First-principles data

[r²SCAN] Zr2Cd3 [I4/mmm]: atomic volume = 21.6 Å^3/atom
[r²SCAN] Li2CdSn3S8 [R-3m], spin-unpolarized: atomic volume = 22.0 Å^3/atom
[GGA-PBEsol] Zr3AlO [Pm-3m]: atomic volume = 17.0 Å^3/atom
[r²SCAN+rVV10] Y3Cu2In3 [P-62m]: atomic volume = 22.6 Å^3/atom
[r²SCAN] MgNi3Si2 [Imm2]: atomic volume = 12.9 Å^3/atom
[r²SCAN] SrSn3Se4 [Cmmm]: atomic volume = 28.4 Å^3/atom
[HSE] NaGaSnS4 [I-4]: atomic volume = 26.4 Å^3/atom
[rev-vdW-DF2] Li2SrPbO4 [I-42m]: atomic volume = 13.3 Å^3/atom
[r²SCAN] SmZrSn [I4/mmm]: atomic volume = 27.3 Å^3/atom
[r²SCANh] Ag2CdSiTeSe3 [P1]: atomic volume = 27.1 Å^3/atom
[r²SCAN+rVV10] Ga2BiSb [I-42d]: atomic volume = 29.9 Å^3/atom
[r²SCAN] LaNiP [P6_3/mmc]: atomic volume = 19.2 Å^3/atom
[r²SCANh] defect zinc blende Si3P4: atomic volume = 18.7 Å^3/atom
[r²SCAN] niobium hemicarbide (Nb2C) [P-3m1]: atomic volume = 14.1 Å^3/atom
[r²SCAN] Cd3BeTe4 [P-43m]: atomic volume = 31.7 Å^3/atom
[r²SCAN] CsPd2O3 [R-3m]: atomic volume = 18.8 Å^3/atom
[r²SCAN] zinc-blende CdSe [F-43m]: atomic volume = 28.8 Å^3/atom; vs measured: CdSe (P63mc): volume = 28.05 Å³/atom (diffraction)
[r²SCAN] Hf2O [P-31m]: atomic volume = 15.2 Å^3/atom
[r²SCAN] Ho3CuGeS7 [P6_3]: atomic volume = 20.2 Å^3/atom
[r²SCAN] GeO2 [Fdd2]: atomic volume = 17.1 Å^3/atom; vs measured: GeO2 (P42/mnm): volume = 9.21 Å³/atom (diffraction)
[HSE] La2AgP2O [C2/m]: atomic volume = 21.1 Å^3/atom
[r²SCAN+rVV10] Ge4TeSe3 [Pmn21]: atomic volume = 24.2 Å^3/atom
[r²SCAN+rVV10] AuCrTe4 [P2/m]: atomic volume = 27.7 Å^3/atom
[r²SCAN] Sc3MgC4 [Immm]: atomic volume = 12.1 Å^3/atom
[r²SCAN] Sc4TaRu5 [R-3m]: atomic volume = 16.1 Å^3/atom
[r²SCAN+U] Cu8Fe2O5(PO4)4 [C2]: atomic volume = 11.9 Å^3/atom
[GGA-PBEsol] Y2ScTe4 [C2/m]: atomic volume = 30.4 Å^3/atom
[r²SCAN] dicalcium uranate (Ca2UO5) [C2/c]: atomic volume = 15.2 Å^3/atom
[r²SCAN] Sc3CdN [Pm-3m]: atomic volume = 17.7 Å^3/atom
[r²SCAN+rVV10] zinc-blende CdS [F-43m]: atomic volume = 25.0 Å^3/atom; vs measured: volume = 24.81 Å³/atom (diffraction)
[r²SCAN] Sr2Au3Sb [Fmmm]: atomic volume = 26.9 Å^3/atom
[r²SCAN] CuInTe2 [I-42d]: atomic volume = 30.3 Å^3/atom; vs measured: volume = 29.33 Å³/atom (diffraction)